LDA run on NbW3S7Se (Pm, #6), +2% equibiaxial strain in (001) finished: volume = 18.0 Å³/atom
MACE-MPA-0+D3(BJ) (machine-learned potential) run on ZrSiS (P4/nmm), +2.4% biaxial strain in the (001) plane finished: lowest optical phonon at the zone centre (negative if imaginary) = 138.5 cm⁻¹
PBE run on ordered Mg0.2Zn0.8O (I-4m2, #119) finished: formation energy = -1.67 eV/atom
PET-MAD-S 1.6 (machine-learned potential) run on W2Mo5N7 (P-6m2, #187), +3% equibiaxial strain in (0001) finished: volume = 10.5 Å³/atom
PBEsol run on rock-salt InSb (Fm-3m, #225) finished: bulk modulus = 57 GPa [lab value: InSb (F-43m): bulk modulus = 48.1 GPa (single crystal, 0 K, ultrasonic pulses)]
BLYP run on GaAs (P63/mmc, #194) finished: density of states within about 0.2 eV of the Fermi level = 0.564 states/eV per atom, mean Fermi velocity = 6.970 10⁵ m/s, energy relative to the zinc blende structure = 466.0 meV/atom
r2SCAN run on Zn3V2O8 (Cmce) finished: longest distance from O to its first shell of neighbours = 2.193 Å
PET-OMat-S (machine-learned potential) run on ordered Ta0.25Nb0.75N (Pmm2, #25), +1.5% equibiaxial strain in (001) finished: volume = 11.3 Å³/atom
PBEsol run on wurtzite InP (P63mc), +4.5% uniaxial strain along [0001] finished: calculated band gap = 0.28 eV [lab value: InP (P63mc): band gap = 1.42 eV (nanostructure, 300 K, photoluminescence)]
PBE run on ordered W0.5Mo0.5CoAl2 (Pmm2, #25), ε_biax = +1% in the (001) plane, all other strains zero (remark: not the ground state) finished: magnetic moment = 0.16 μB/atom
SevenNet-l3i5 (machine-learned potential) run on LaYAl2O6 (R32, #155) finished: formation energy = -3.29 eV/atom
LDA run on MnBr2 (P-3m1, #164), same cell size and shape as CoBr2 finished: magnetic moment = 1.67 μB/atom